- Ni4B3 (Pnma), at 6 GPa: GGA-PBEsol mean atomic volume 8.0 Å³/atom; vs experiment: Ni4B3 (Pnma) at ambient pressure: volume = 8.36 Å³/atom (diffraction)
- ZrAu$_{3}$ (Pmmn): GGA-PBEsol density of states N(E) averaged over approximately E$_{F}$ ± 0.2 eV 0.491 states/eV per atom, G$_{VRH}$ 55.16 GPa, modulus of elasticity (Hill average) 149.4 GPa, Poisson's ratio (Voigt–Reuss–Hill average) 0.354, speed of sound (longitudinal, polycrystalline) 3.917 km/s, transverse wave speed c$_{T}$ in a polycrystalline solid 1.861 km/s
- Mg$_{2}$Al (Pnma): SevenNet-l3i5 (machine-learned potential) bulk modulus B$_{0}$ 42 GPa
- Zr$_{6}$FeCu$_{5}$ (Immm), in the Zr$_{6}$FeCd$_{5}$ lattice: HSE theoretical E$_{g}$ 0.00 eV
- C$_{8}$H$_{4}$As$_{2}$ (P2$_{1}$/c): HSE06+D3 (remark: without LO-TO splitting) ω$_{max}$(Γ) 3208 cm⁻¹
- RuFe$_{3}$Al$_{4}$ (P4/mmm): GGA-PBEsol mean atomic volume 12.0 Å³/atom
- D1a WNi$_{4}$, in the MnNi$_{4}$ lattice: GGA-PBEsol density of states N(E) averaged over approximately E$_{F}$ ± 0.2 eV 0.906 states/eV per atom
- CoPtPd2 (I-4m2): GGA-PBEsol mean atomic volume 13.8 Å³/atom
- InGa3Al2N6 (C222), -3% biaxial strain in the (001) plane: HSE theoretical E$_{g}$ 3.13 eV
- CrSi (P2$_{1}$/c), -3% strain along the [100] axis, no transverse cell relaxation: r²SCAN density of states N(E) averaged over approximately E$_{F}$ ± 0.2 eV 0.553 states/eV per atom, σ (uniaxial, tension positive) -15.53 GPa
- C20H8Se2 (P21/c): HSE06+D3 mean Se-site bond distance (CN = 2) 1.902 Å
- SnSi$_{5}$N$_{8}$ (I-4): PET-OMAD-S (machine-learned potential) mean atomic volume 10.5 Å³/atom